At the r2SCAN+D3(BJ) level, a 2D sheet of InSbSeTe₂ (space group R3m, #160) (2-layer slab) (remark: doubtful) shows an E_vac − E_CBM of 4.92 eV.
At the SevenNet-0 (machine-learned potential) level, Ni₂YSi₂ (space group I4/mmm, #139) shows an E_f of -0.87 eV/atom.
At the HSE03 level, GeSc₂Se₂Te₂ (space group Imm2, #44) shows a calculated minimum direct band gap of 0.890 eV.
According to PBE+D3(BJ), the As_S defect (site 2 of 3) in WNbS₃Te (space group P3m1, #156) (1 of 12 replaced) has a substitution energy E_sub of 1.93 eV.
According to MACE-MPA-0 (machine-learned potential), a (11-20)-oriented surface of GaInNSb (space group P3m1, #156) (7.7 Å thick layer) has a surface energy σ of 0.23 J/m².
At the PW91 level, a (100)-oriented surface of Sn₂CaMg₂S₅ (space group I4/mmm, #139) (6.0 Å thick layer) shows a vacuum work function of 3.81 eV.
According to DFT (PBE), Sc3InGa2N6 (space group C2) has a V/N of 11.3 A^3/atom.
According to SCAN, the Be_Al defect (site 1 of 7) in Al₇P₂As₅ (space group R3m, #160) (1 of 21 replaced) (remark: doubtful: it includes the strain energy of another functional's geometry) has a substitution energy E_sub of 1.74 eV.
According to DFT (PBEsol), Zn substituting for Al (site 2 of 2) in Ga2AlN3 (space group P3m1) (25% Zn) has a calculated max. energy gap near E_F of 1.424 eV and a calculated occupied-unoccupied gap of 0.000 eV. When Ga2AlN3 (alloy, P63mc) is measured, the band gap is 4.09 eV (film, photoluminescence peak).
According to DFT (PBEsol), CsCl-type CdAg has an a of 3.313 angstrom. When it is measured, a = 3.33 Å (β', CsCl type, 298 K).
At the DFT (LDA) level, the Ge_Si⁰ defect (site 2 of 2) in GeSi₅N₈ (space group I-4, #82) (simulation box of 28 atoms) shows an average displacement of first-nearest-neighbor atoms away from the defect site of 0.086 angstrom and a maximum host-atom displacement Δr_max of 0.090 angstrom.
According to PW91, a (010)-oriented surface of Ta₂AsP (space group Imm2, #44) (6.8 Å thick layer) has a density of states N(E) averaged over approximately E_F ± 0.2 eV of 0.506 states/eV per atom.
At the DFT (r2SCAN) level, WMoIrCo2Cu3 (space group Pm) shows a theoretical density of 12.83 g/cm³, an average nearest-neighbor distance of 2.487 angstrom, an a of 5.142 angstrom, a b of 4.266 angstrom, a c of 5.205 angstrom and a ∠(a, c) of the conventional cell of 117.8 °.
According to PBE+rVV10L, a 2D sheet of TaHfTe₄ (space group P2/m, #10) (thickness 1 layer) has a density of states N(E) averaged over approximately E_F ± 0.2 eV of 0.527 states/eV per atom.
At the PW91 level, a (100)-oriented surface of SnMn₂Ti (space group Ama2, #40) (4.4 Å thick layer) (remark: doubtful) shows a density of states N(E) averaged over approximately E_F ± 0.2 eV of 0.993 states/eV per atom, a DOS spin polarization near E_F of -36.56 % and a maximum spin magnetic moment on a single atom of 3.107 Bohr magnetons.
At the DFT (PBEsol) level, elemental silicon-I shows a G_H of 61.63 GPa, an E_VRH of 151.7 GPa, an elastic stiffness coefficient c11 of 156.5 GPa, an elastic stiffness coefficient c12 of 62.42 GPa, an elastic stiffness coefficient c44 of 73.86 GPa and a Poisson's ratio from the Hill-averaged bulk and shear moduli of 0.230. When it is measured, the shear modulus is 64.1 GPa, the Young's modulus is 160 GPa (roughly), the C11 is 165.7 GPa (single crystal, 293 K, ultrasonic), the C12 is 63.9 GPa (diamond, 300 K), the C44 is 79.56 GPa (cubic, single crystal) and the Poisson's ratio is 0.22 (polycrystal, polysilicon).